DFT (PBEsol) gives In₃P₂Sb [P3m1] (remark: without LO-TO splitting) a highest optical phonon frequency at Γ of 316 1/cm. Measurements on In3P2Sb (alloy, F-43m) find a highest zone-centre phonon of 295 cm⁻¹ (film, room-temperature Raman scattering).
DFT (PBE) predicts that Ti₂MoN₃ [P3̄m1] has a density of states within about 0.2 eV of the Fermi energy of 0.507 states/eV per atom.
DFT (PBE) gives PbSrHf₂O₆ [Amm2] (remark: without LO-TO splitting) a highest optical phonon frequency at Γ of 738 1/cm.
DFT-LDA gives Cd₃Ga₂SnO₈ [Cm] ((001) biaxial strain, ε = +1.2%) an average electron effective mass of 0.16 m_e.
DFT-LDA gives a two-dimensional (2D) nanosheet of GeS (uniaxially strained in-plane by +1.6%, normal to a shortest lattice vector, remaining dimensions unchanged) an EA of 3.8 eV.
PET-MAD-S 1.6 (machine-learned potential) gives In3AlP4 [Amm2] (-2% uniaxial strain along [010]) a strain energy per atom of 2.870 meV/atom and a σ (uniaxial, tension positive) of -1.892 GPa.
DFT (PBEsol) gives MgHgH₃F [Amm2] a maximum first-shell bond length around hydrogen of 2.068 Å.
DFT-LDA predicts that a two-dimensional (2D) nanosheet of CoBr₂ (in the unit cell of CoCl₂) has a density of states within about 0.2 eV of the Fermi energy of 0.818 states/eV per atom, an electron spin polarization in an energy window around EF of 93.34 % and a largest local spin magnetic moment μ_spin of 0.810 μ_B.
DFT (PBE) predicts that YSi₂NbO₈ [I4̄m2] has a cell volume per atom of 11 A^3/atom.
DFT (PBE) predicts that Mg₂SnGeO₆ [R3] has an enthalpy of formation of -1.9 eV per atom.
DFT (PBEsol) predicts that RuCoNi₂Si₈ [P2/m] has a density of states within about 0.4 eV of the Fermi energy of 0.251 states/eV per atom.
DFT (PBE) gives Zn6WO8 [Fm-3m] a cell volume per atom of 11 A^3/atom.
PET-MAD-S 1.6+D3(BJ) (machine-learned potential) predicts that W₃MoS₈ [Imm2] ((010) biaxial strain, ε = -3%) has a cell volume per atom of 17 A^3/atom.
DFT (PBE) gives VCo₂ [P3̄m1] (in the unit cell of VCr₂) a total magnetic moment per atom of 0.7 Bohr magnetons per atom.
DFT (PBE) gives Sn3Si3C4Ge2 [Cm] (+3% biaxial strain in the (001) plane) a density of states within about 0.4 eV of the Fermi energy of 0.116 states/eV per atom.
r2SCAN meta-GGA gives In₂TeS [Ima2] (-1% [100] uniaxial strain) a maximum first-shell bond length around sulfur of 2.493 Å and a mean strain normal to the load axis of 0.277 %.